First-principles data

Measurements on VMoO5 (P4/n) find a volume of 13.30 Å³/atom (diffraction).
Q: What does r2SCAN+U give for VMoO5 (Cm)?
A: The volume is 12.1 Å³ per atom.

Q: What does HSE06 with spin–orbit coupling give for holes in CdGeN2 (I-42d)?
A: The highest power factor over relaxation time (300 K) is 44 ×10¹⁰ W/(m K² s), the highest power factor over relaxation time (600 K) is 72 ×10¹⁰ W/(m K² s) and the highest power factor over relaxation time (900 K) is 80 ×10¹⁰ W/(m K² s).

Q: What does r2SCAN give for Ca4Ti3O10 (Pbca) (at 300 K)?
A: The median free path (heat carriers) is 3.0 nm, the median speed (heat carriers) is 3.1 km/s and the median lifetime (heat carriers) is 1.2 ps.

Q: What does r2SCAN give for Ca2Si5N8 (Cc)?
A: The strongest Raman line is 154 cm-1, the strongest Raman line percent of area is 9, the strongest Raman line efficiency is 14 ×10⁻⁹ per cm per sr, the total Raman efficiency is 150 ×10⁻⁹ per cm per sr and the mean electronic permittivity is 4.06.

Task: estimate the r2SCAN result for Y5Pt2O12 (C2/m).
Answer: volume 13.3 Å³ per atom

Q: What does PBEsol with spin–orbit coupling give for HfRh4Zn2Al (P4/mmm)?
A: The plasma energy is 3.9 eV, the root mean square Fermi speed is 0.57 ×10⁶ m/s, the states of both spins at Fermi level is 0.24 per eV per atom, the electron phonon coupling lambda is 0.11, the transport electron phonon coupling is 0.12 and the phonon energy below which half of the transport coupling lies is 17 meV.

Q: What does r2SCAN give for SrMn2As2 (I4/mmm) (at 600 K)?
A: The median speed (heat carriers along the best direction) is 1.4 km/s and the median lifetime (heat carriers along the best direction) is 2.1 ps.

Task: estimate the r2SCAN result for SrCaGa2Si2 (P63/mmc).
Answer: highest phonon energy 44 meV

Q: What does r2SCAN+rVV10 give for CrAsSe4 (C2/m)?
A: The highest mode slope is 1.5 cm-1/GPa, the highest mode Gruneisen parameter is 0.12 and the bulk modulus is 23 GPa.

Task: estimate the r2SCAN+rVV10 result for Li2Nb4O11 (C2/m).
Answer: formation energy -2.77 eV per atom

Q: What does r2SCAN give for SrBiO3 (C2/c)?
A: The strongest infrared line is 416 cm-1, the strongest infrared line's intensity is 709 km/mol, the total infrared intensity is 5014 km/mol and the highest polar longitudinal frequency is 587 cm-1.

Q: What does r2SCAN+rVV10 give for α-SnS (at 300 K)?
A: The median free path (heat carriers) is 13 nm, the median speed (heat carriers) is 1.5 km/s and the median lifetime (heat carriers) is 8.9 ps.

Task: estimate the r2SCAN+rVV10 result for MgInGaTe4 (I-4) (at 300 K).
Answer: frequency below which heat is carried (50%) 29 cm-1 and frequency below which heat is carried (90%) 62 cm-1

Q: What does r2SCAN+rVV10 give for MgAl2Se4 (R-3m)?
A: The mean on site force constant (Mg) is 88 N/m, the mean on site force constant (Al) is 164 N/m and the mean on site force constant (Se) is 128 N/m.

Q: What does r2SCAN give for V5Se4 (C2/m) (at 300 K)?
A: The median speed (heat carriers along the best direction) is 2.2 km/s and the median lifetime (heat carriers along the best direction) is 11 ps.

Task: estimate the r2SCAN result for hexagonal Mg2Ni.
Answer: highest phonon energy 38 meV